First-principles data

pyrite-type silicon diphosphide (No. 205), geometry: r2SCAN by HSE06 with spin-orbit coupling => theoretical energy band gap 0.00 eV [experimental value: SiP2 (phase not stated): band gap = 2.0 eV]
Cr2SiO4 (chromium(II) orthosilicate) (No. 70) by DFT (r2SCAN) => lattice parameter a 5.688 Å, b-axis lattice constant 9.652 Å, unit cell dimension c 11.110 Å [experimental value: a = 5.7, b = 9.585, c = 11.165 Å (diffraction, on the paper's own axes)]
NiTa2O6 (nickel tantalate) (No. 136), at the r2SCAN-D3 optimized geometry by hybrid DFT (HSE06) (remark: on the structure from r²SCAN+D3) => ε_inf 4.83
B1 strontium telluride by revPBE+D3 => lattice parameter a 6.600 Å [experimental value: a = 6.66 Å (cF8)]
rocksalt europium selenide by DFT-PBEsol => lattice parameter a 5.963 Å [experimental value: a = 6.191 Å]
BiTeCl (bismuth tellurochloride) (No. 186) by DFT (LDA) => atomic volume 30.8 Å^3/atom
beta-iron monoboride by vdW-DF3-opt2 => Fe spin magnetic moment m_s 1.16 μ_B [experimental value: ordered moment = 1.1 μB (for Fe, 4 K, magnetisation)]
antifluorite sodium oxide by HSE06+D3 => theoretical minimum direct band gap 3.82 eV